Computed values

With HISS, we obtain for TaTiGe (P$\bar{6}$2m) (at the lattice parameters of ZrTiGe) a calculated E$_{gap}$ of 0.00 eV.
Calculations on La$_2$Ag$_6$AlGa$_3$ (P$\bar{6}$m2) (at the lattice parameters of Sr$_2$Ag$_6$AlGa$_3$) with r2SCAN+SOC yield a calculated E$_{gap}$ of 0.00 eV.
With r2SCAN, we obtain for NaScW$_2$O$_8$ (I$\bar{4}$) a calculated E$_{gap}$ of 3.74 eV.
Calculations on MoSSe (Cm) (+1.5% biaxial strain in the (100) plane) with HISS+SOC yield a calculated E$_{gap}$ of 1.11 eV. In experiments on MoSSe (P3m1), the optical gap is 1.68 eV (film, 1 layer, photoluminescence).
Calculations on Sn$_3$GeSe$_4$ (Pm) with HSE06 yield a calculated E$_{gap}$ of 0.95 eV.
With HSE06, we obtain for CuAl2-type Ta$_2$Ni (I4/mcm) (+3% biaxial strain parallel to (001)) a calculated E$_{gap}$ of 0.00 eV. In the lab, unstrained Ta2Ni (C16, I4/mcm) shows a band gap of 0 eV (a metal, no gap).
Calculations on VWRhNi (Pmmm) with HSE06 yield a calculated E$_{gap}$ of 0.00 eV.
Calculations on YScSi2 (Amm2) with r2SCAN+SOC yield a calculated E$_{gap}$ of 0.00 eV.
With HISS+SOC, we obtain for Ti5Rh (P4/mmm) a calculated E$_{gap}$ of 0.00 eV.
With optB88-vdW, we obtain for Sr$_2$ZnCd$_3$Al$_2$Si$_2$ (C2) a calculated E$_{gap}$ of 0.00 eV.
Calculations on AlB2-type ZrB$_2$ (under biaxial strain of +1% in the (10$\bar{1}$0) plane, other dimensions fixed) with MS1 yield a calculated E$_{gap}$ of 0.00 eV.
Calculations on Ba$_2$IrNiO$_6$ (Fm$\bar{3}$m) with HSE06 (remark: doubtful) yield a calculated E$_{gap}$ of 1.72 eV.